Simulation summary

We ran PET-OMat-S (machine-learned potential) on Hf2Zr2C3N [R-3m] (+1.2% biaxial strain in the (0001) plane) and found that its volume is 12.8 Å3/atom.

When AlB4N5 [R3m] is calculated with optB88-vdW, the volume is 6.9 Å3/atom.

We ran GGA-PBEsol on RuCuAl4 [P4/mmm] and found that its volume is 16.4 Å3/atom.

We ran GFN1-xTB (tight binding) on SnSi5Ge6 [Pmm2] (-1% uniaxial strain along [100]) and found that its volume is 23.7 Å3/atom.

When ordered Hg0.5Zn0.5Se [P-4m2] is calculated with r²SCAN+D3(BJ), the volume is 25.5 Å3/atom.

We ran GGA-PBEsol on Sc2AlBiO6 [R3] and found that its volume is 11.8 Å3/atom.

Experimentally, LaB6 (Pm-3m) has a volume of 10.26 Å³/atom (diffraction). When lanthanum hexaboride (LaB6) [Pm-3m] is calculated with r²SCAN, the volume is 10.2 Å3/atom.

We ran PET-OMAD-S (machine-learned potential) on Ag2GaAlO4 [P2/m] (at 7.5 GPa) and found that its volume is 10.9 Å3/atom.

In experiments on CsCl (Pm-3m), the volume is 35.04 Å³/atom (diffraction). When alpha-CsCl [Pm-3m] is calculated with GGA-PBEsol, the volume is 33.7 Å3/atom.

We ran EAM (force field) on NiPt3Pd2Au2 [Fmm2] (+2.25% biaxial strain in the (010) plane) and found that its volume is 15.2 Å3/atom.

Experiment gives unstrained MoN (P63mc) a volume of 10.01 Å³/atom (diffraction). When δ-MoN [P63mc] (+2% biaxial strain in the (0001) plane) is calculated with LDA, the volume is 10.0 Å3/atom.

In the lab, PbO (P4/nmm) shows a volume of 19.84 Å³/atom (diffraction). When alpha-lead(II) oxide [P4/nmm] is calculated with PET-OMat-S+D3(BJ) (machine-learned potential), the volume is 20.1 Å3/atom.